DFT results

r2SCAN meta-GGA predicts that Ba₄BiS₂(001) [Cmcm, no. 63] has a specific surface energy of 0.5 J/m^2.
r2SCAN meta-GGA gives SrRh₆As₄ [P6̄m2, no. 187] a median-to-maximum ratio of the plasma frequencies along the three principal axes of 1, a solar absorptance of a flat surface of 47 %, a visible light transmittance of a film 10 nm thick of 20 %, a plasmonic figure of merit −ε′/ε″ at 633 nm of 0.00, a power reflection coefficient at 633 nm of 50 % and a difference in reflectivity between polarization directions at a wavelength of 633 nm of 4 points.
In the lab, Ti2N (I41/amd) shows a volume of 12.58 Å³/atom (diffraction). r2SCAN meta-GGA gives Ti2N [Fd-3m] a cell volume per atom of 12 Å3/atom.
r²SCAN+rVV10 gives scandium(III) selenide [Pnma, no. 62] a ΔHf of -1.9 eV atom⁻¹.
Measurements on TiO2 (P42/mnm) find a formation enthalpy of -944 kJ/mol (rutile, 298 K). HSE06 hybrid DFT predicts that rutile titanium dioxide [P4₂/mnm, no. 136] has a ΔHf of -3.2 eV atom⁻¹.
When TeO3 (R-3c) is measured, the formation enthalpy is -352 kJ/mol. r²SCAN+rVV10 gives TeO3 [R-3c] a ΔHf of -1.0 eV atom⁻¹.
r2SCAN meta-GGA predicts that the (01-18) surface of HfTi2N2 [R-3m] has a specific surface energy of 2.1 J/m^2.
Measurements on CdSb2O6 (P-31m) find a band gap of 3.48 eV (powder, diffuse reflectance). r2SCAN meta-GGA predicts that CdSb₂O₆ [P3̄1m, no. 162] has a calculated energy gap of 2.4 eV.
r²SCAN+D4 predicts that AsSeS [C2/m] has a D_calc of 4.52 g/cm^3 and an energy above the lowest-energy combination of other phases of 116 meV atom⁻¹.
r2SCAN meta-GGA predicts that alpha-gadolinium molybdate has a calculated Kane energy parameter of the lowest vertical band-to-band transition of 0.00 eV.
r2SCAN meta-GGA gives Hf₃Zr(101̄2) [P6₃/mmc, no. 194] a specific surface energy of 2.0 J/m^2.
r2SCAN meta-GGA gives Cd₃BeS₄ [I4̄2m, no. 121] a bulk modulus of 68 GPa.